DFT results

Task: estimate the r²SCAN result for GaMg<sub>2</sub>AgTe<sub>4</sub> [I-4].
Answer: theoretical band gap 1.52 eV

Task: estimate the HSE result for Sn<sub>4</sub>Se<sub>3</sub>S [Pm].
Answer: theoretical band gap 1.00 eV
Experimentally, Sn4Se3S (alloy, Pnma) has a band gap of 0.99 eV (77 K).

Task: estimate the HSE result for Pb2Pa2O7 [Cmmm].
Answer: theoretical band gap 3.20 eV

Q: What does r²SCANh give for InCu<sub>2</sub>BSe<sub>4</sub> [I-42m]?
A: The theoretical band gap is 0.76 eV.

Q: What does HSE give for Li<sub>4</sub>GeO<sub>4</sub> [Cmcm]?
A: The theoretical band gap is 6.22 eV.

Q: What does r²SCAN+rVV10 give for Pd<sub>8</sub>Te [I4/mmm]?
A: The theoretical band gap is 0.00 eV.

Q: What does r²SCAN give for Ga<sub>2</sub>Ni<sub>3</sub>Sr [Cmmm]?
A: The theoretical band gap is 0.00 eV.

Task: estimate the HSE result for MgSrBaO<sub>3</sub> [C2/c].
Answer: theoretical band gap 5.06 eV

Q: What does DD-RSH-CAM with spin-orbit coupling give for ZnInAsTe [R3m]?
A: The theoretical band gap is 1.01 eV.

Q: What does HSE give for Sn<sub>3</sub>Co<sub>2</sub>Te<sub>3</sub> [R-3]?
A: The theoretical band gap is 1.07 eV.

Q: What does an optimally tuned hybrid with spin-orbit coupling give for CuYBaS<sub>3</sub> [Cmcm]?
A: The theoretical band gap is 2.60 eV.

Task: estimate the r²SCAN result for Ba2Ag6As5 [I4/mmm].
Answer: theoretical band gap 0.00 eV